Simulation summary

HSE run on rhombohedral K1 P3 Zn4 (R3̄m, #166), Hg_Zn (4-fold site), 1 of 16 replaced finished: calculated widest gap near the Fermi level = 0.866 eV, calculated gap between filled and empty levels = 0.866 eV
r2SCAN0 run on stannite Cu2HgGeS4 (I-42m) finished: calculated widest gap near the Fermi level = 1.922 eV, calculated gap between filled and empty levels = 1.922 eV; vs measured: Cu2HgGeS4 (high-temperature orthorhombic, Pmn21): band gap = 1.6 eV
HSE06+D3(BJ) run on monoclinic S2 Si1 (P2₁/c, #14), vanadium atom occupying a Si lattice site, 1 of 12 replaced finished: calculated widest gap near the Fermi level = 2.397 eV, calculated gap between filled and empty levels = 2.397 eV, net spin moment of the cell = 1 μB, largest spin moment on one atom = 1.094 μB
DD-r2SCANH run on ZnWO4 (P2/c) finished: calculated widest gap near the Fermi level = 5.048 eV, calculated gap between filled and empty levels = 5.048 eV
HSE run on cubic In1 N1 (F4̄3m, #216) finished: calculated widest gap near the Fermi level = 0.501 eV, calculated gap between filled and empty levels = 0.501 eV; vs measured: band gap = 0.61 eV (zincblende, direct)
HISS run on Hg4ZnSe5 (I-4m2) finished: calculated widest gap near the Fermi level = 0.523 eV, calculated gap between filled and empty levels = 0.523 eV
HSE run on monoclinic FeC₆N₆H₈O₂ (C2/m, #12) (remark: doubtful) finished: calculated widest gap near the Fermi level = 3.226 eV
SOGGA run on orthorhombic Ag1 Hg1 I1 S1 (Pmma, #51) finished: calculated widest gap near the Fermi level = 1.236 eV, calculated gap between filled and empty levels = 1.236 eV
evGW0@r2SCAN run on triclinic Ge2 Na2 O7 Zr1 (P1̄, #2), S_O (site 4 of 7), 1 of 14 replaced finished: calculated widest gap near the Fermi level = 6.164 eV, calculated gap between filled and empty levels = 6.164 eV
GW (G0W0@r2SCAN) run on cubic ordered CaTe₀.₇₅Se₀.₂₅ (Pm3̄m, #221), neutral Te_Se, 32 atoms per supercell finished: calculated widest gap near the Fermi level = 2.953 eV, calculated gap between filled and empty levels = 2.953 eV
HSE run on orthorhombic Ba1 Se3 (P2₁2₁2, #18), P_Se (site 2 of 3), 1 of 24 replaced finished: calculated widest gap near the Fermi level = 1.107 eV, calculated gap between filled and empty levels = 0.000 eV; vs measured: undoped Ba1 Se3 (P-421m): band gap = 1.6 eV (powder, optical absorption edge)
PBE0-1/3+SOC run on stannite-type Cu₂HgSiTe₄, Au_Cu, 1 of 8 replaced finished: calculated widest gap near the Fermi level = 1.698 eV, calculated gap between filled and empty levels = 1.698 eV